Calculated properties

Task: estimate the DFT (PBEsol) result for LuScNb2Si2 (space group No. 46).
Answer: formation enthalpy -0.7 eV per atom

Task: estimate the HSE06 hybrid DFT result for Au8In2SnPbSb4 (space group No. 65).
Answer: formation enthalpy 0.0 eV per atom

Q: What does r2SCAN+rVV10 give for CaIrPd (space group No. 74)?
A: The formation enthalpy is -0.6 eV per atom.

Q: What does r2SCAN meta-GGA give for PtCuAl6 (space group No. 123)?
A: The formation enthalpy is -0.3 eV per atom.

Task: estimate the r2SCAN+rVV10 result for BaTaO2 (space group No. 12) (remark: doubtful: it includes the strain energy of another functional's geometry).
Answer: formation enthalpy -2.0 eV per atom

Q: What does r2SCAN meta-GGA give for KRuS3 (space group No. 166)?
A: The formation enthalpy is -0.7 eV per atom.

Task: estimate the r2SCAN+D3(BJ) result for yttrium oxychloride (YOCl) (space group No. 59).
Answer: formation enthalpy -3.4 eV per atom
Experiment gives YOCl (P4/nmm) a formation enthalpy of -1005 kJ/mol (powder, 298 K, solution calorimetry in 4 N HCl).

Q: What does OFR2 give for MoCoIrGe (space group No. 216)?
A: The formation enthalpy is 0.0 eV per atom.

Task: estimate the r2SCAN meta-GGA result for cubic lead hafnate (space group No. 221).
Answer: formation enthalpy -2.8 eV per atom

Task: estimate the r2SCAN meta-GGA result for low-temperature orthorhombic lanthanum cuprate (remark: doubtful: it includes the strain energy of another functional's geometry).
Answer: formation enthalpy -2.9 eV per atom

Q: What does RPA@r2SCAN give for V2Mo3 (space group No. 166)?
A: The formation enthalpy is -0.1 eV per atom.

Task: estimate the DFT (PBEsol) result for Zn2Sb2O7 (space group C2/m).
Answer: formation enthalpy -1.4 eV per atom

Q: What does BEEF-vdW give for La4RhAg3 (space group No. 25)?
A: The formation enthalpy is -0.4 eV per atom.

Q: What does rev-vdW-DF2 give for Sr3Bi2Se6 (space group No. 166)?
A: The formation enthalpy is -1.3 eV per atom.

Task: estimate the HSE06 hybrid DFT result for Pb2CdSnS4 (space group No. 160).
Answer: formation enthalpy -0.5 eV per atom

Q: What does PET-MAD-S 1.6 (machine-learned potential) give for RbVN2 (space group No. 227)?
A: The formation enthalpy is -1.0 eV per atom.

Q: What does HSE06+D3(BJ) give for Mo2TaVSe8 (space group No. 25) (remark: doubtful)?
A: The formation enthalpy is -0.8 eV per atom.

Task: estimate the DFT (PBEsol) result for Cd6S4SeTe (space group No. 156).
Answer: formation enthalpy -0.6 eV per atom

Q: What does DFT (PBEsol) give for FeMoSe4 (space group No. 13)?
A: The formation enthalpy is -0.4 eV per atom.

Q: What does r2SCAN meta-GGA give for Ag2SnTe3 (space group No. 36)?
A: The formation enthalpy is -0.2 eV per atom.

Task: estimate the MACE-MPA-0 (machine-learned potential) result for Co2MnNi6 (space group No. 12).
Answer: formation enthalpy 0.0 eV per atom

Q: What does r2SCAN meta-GGA give for Sc2SnO (space group No. 194)?
A: The formation enthalpy is -1.9 eV per atom.

Task: estimate the DFT (PBEsol) result for Ba2BiPO2Te3 (space group No. 8).
Answer: formation enthalpy -1.4 eV per atom

Task: estimate the SCAN result for NiPtCuAl5 (space group No. 99) (remark: doubtful: it includes the strain energy of another functional's geometry).
Answer: formation enthalpy -0.6 eV per atom

Q: What does MACE-MPA-0 (machine-learned potential) give for Bi2Ge3S3Te3 (space group No. 160) (remark: doubtful: it includes the strain energy of another functional's geometry)?
A: The formation enthalpy is -0.1 eV per atom.

Q: What does rVV10 give for C8H2Cl4O4 (space group No. 12)?
A: The formation enthalpy is -0.5 eV per atom.

Task: estimate the HSE06 hybrid DFT result for Cu4ZnAl (space group C2/m).
Answer: formation enthalpy -0.1 eV per atom

Task: estimate the DFT (PBEsol) result for WNiGa (space group No. 65).
Answer: formation enthalpy 0.0 eV per atom

Q: What does r2SCAN meta-GGA give for Sr2Mg2ZnCu3Si4 (space group No. 8)?
A: The formation enthalpy is -0.3 eV per atom.

Task: estimate the r2SCAN+rVV10 result for RbPb2F5 (space group I4/mmm).
Answer: formation enthalpy -2.7 eV per atom

Q: What does r2SCAN meta-GGA give for VWO5 (space group No. 15)?
A: The formation enthalpy is -2.4 eV per atom.

Q: What does r2SCAN meta-GGA give for In2Ga2NSb3 (space group No. 156)?
A: The formation enthalpy is 0.2 eV per atom.